{"formula": "TaPb2FeO6", "sg": "#225", "case": "under biaxial strain of +2% in the (111) plane", "xc": "PBE", "remark": "doubtful", "largest single-site spin moment (m_max) [Bohr magnetons]": 3.994, "measured": "unstrained TaPb2FeO6 (alloy, R3m): ordered moment = 3.08 μB (for Fe, 10 K, neutron powder diffraction)"}
{"formula": "TaCr3Na2O8", "sg": "#166", "xc": "r2SCAN", "largest single-site spin moment (m_max) [Bohr magnetons]": 2.930}
{"formula": "MnKF3", "sg": "#123", "case": "same cell size and shape as KFeF3", "xc": "optB88-vdW", "largest single-site spin moment (m_max) [Bohr magnetons]": 4.511, "measured": "unstrained MnKF3 (Pnma): ordered moment = 4.8 μB (for Mn, 10 K, neutron powder diffraction)"}
{"formula": "GaTiLa2O6", "sg": "#123", "case": "at a pressure of 5 GPa", "xc": "HSE06", "largest single-site spin moment (m_max) [Bohr magnetons]": 0.492}
{"formula": "FeGaO2I2", "case": "sheet", "xc": "HSE06", "largest single-site spin moment (m_max) [Bohr magnetons]": 4.029}
{"formula": "Li5V4O8", "sg": "F-43m", "xc": "PW91", "remark": "not the ground state", "largest single-site spin moment (m_max) [Bohr magnetons]": 1.934}
{"formula": "InMnLiF6", "sg": "#150", "xc": "PBE+U", "largest single-site spin moment (m_max) [Bohr magnetons]": 4.690}
{"formula": "RuScLa2O6", "sg": "#123", "case": "at a pressure of 6 GPa", "xc": "r2SCAN", "remark": "doubtful", "largest single-site spin moment (m_max) [Bohr magnetons]": 0.780}